Within r²SCAN, the (120) surface plane of tetragonal ordered Cd0.2Zn0.8S (I-4) is found to have a γ_surf of 0.5 J m-2. Within the study of a defect (r²SCAN, against HSE06's band edges), Be in an interstitial position in hexagonal BaAl2O4 (P6_3) is found to have a defect formation enthalpy at mid-gap EF under the growth conditions most favourable to the defect of -0.98 eV and an interstitial E_f at EF = Eg/2 (elemental chemical potential) of -1.33 eV. In the lab, SrCdGeS4 (Ama2) shows a band gap of 2.6 eV (powder). SrCdGeS4 (Ama2) was studied in HSE06, where its theoretical bandgap energy equals 3.4 eV. Within r²SCAN, the (021) surface plane of orthorhombic ScReAl (Cmcm) is found to have a γ_surf of 2.0 J m-2. monoclinic Sc3IrC4 (C2/m) was studied in r²SCAN, where its elongation of the equilibrium morphology equals 1.02, its Wulff shape flatness equals 1.25, its Wulff area ratio A_{hkl}/A_total for the dominant form equals 44 %, its Wulff-shape surface energy Σγ_hkl A_hkl/ΣA_hkl equals 1.679 J m-2, its E_form (5 nm NP) equals -0.460 eV per atom and its equilibrium crystal shape (ECS) sphericity Ψ equals 0.87. Within r²SCAN+rVV10, the (110) surface plane of cubic Sr4GeAs4 (P-43n) is found to have an IP of 3.1 eV. HfGeO4 (I41/a) was studied in evGW0, where its theoretical bandgap energy equals 7.2 eV. Within r²SCAN, rhombohedral Sr2PdTiO6 (R-3) is found to have a formation enthalpy of -2.5 eV per atom. Within r²SCAN+rVV10, the (111) surface plane of cubic Ca2Ir2O7 (Fd-3m) is found to have a γ_surf of 1.5 J m-2. monoclinic Sr8Cu4Mn6O15S4 (C2/m) was studied in r²SCAN+rVV10, where its elongation of the equilibrium morphology equals 1.01, its Wulff shape flatness equals 1.02, its Wulff area ratio A_{hkl}/A_total for the dominant form equals 32 %, its Wulff-shape surface energy Σγ_hkl A_hkl/ΣA_hkl equals 1.14 J m-2, its E_form (5 nm NP) equals -2.147 eV per atom and its equilibrium crystal shape (ECS) sphericity Ψ equals 0.93. Within r²SCAN, the (10-11) surface plane of rhombohedral Hf2Mn3Ni (R-3m) is found to have a γ_surf of 2.0 J m-2. In experiments on ScTe (P63/mmc), the density is 5.65 g/cm³ (hexagonal, 298 K). NiAs-type ScTe (P6_3/mmc) was studied in r²SCAN, where its crystal density equals 5.58 g/cm³, its E_coh equals 4.49 eV per atom and its DOS(EF) equals 0.686 per eV per atom. Within r²SCAN, the (11-20) surface plane of rhombohedral Ca3CoMnO6 (R-3c) is found to have an IP of 2.9 eV. Within derived from HSE06, and from the study of doping limits (r²SCAN+rVV10, against HSE06's band edges), zinc blende MgSe is found to have an energy difference between the n-type and p-type doping limits of 3.98 eV. The (110) surface of CoTi2O5 (Cmcm) was studied in r²SCAN+U+rVV10, where its γ_surf equals 1.1 J m-2. Within r²SCAN, tetragonal spinel Cu2GeO4 is found to have a shear modulus of 55 GPa and an elastic modulus (E) of 142 GPa. Within r²SCAN+rVV10, CsSb2Se4 (P-1) is found to have a formation enthalpy of -0.6 eV per atom. hexagonal CaCu2Al3 (P6/mmm) was studied in r²SCAN, where its mean energy for a set of vacant lattice sites equals 1.48 eV. tetragonal Co8Pt (I4/mmm) was studied in r²SCAN+rVV10, where its formation enthalpy equals 0.0 eV per atom. AgH7C5O2 (P21/c) was studied in HSE06, where its theoretical smallest direct gap equals 3.98 eV and its theoretical fundamental gap including spin–orbit effects equals 3.89 eV. Within r²SCAN, Ti6ZnSn (Pm-3) is found to have a bulk elastic modulus of 112 GPa. ZrVP (Pnma) was studied in r²SCAN+rVV10, where its bulk elastic modulus equals 189 GPa. Within r²SCAN+rVV10, the (10-17) surface plane of rhombohedral Ba2BN2Br (R-3m) is found to have a γ_surf of 0.5 J m-2. LiNbO3-type FeScO3 (R3c) was studied in HSE06, where its theoretical smallest direct gap equals 4.12 eV.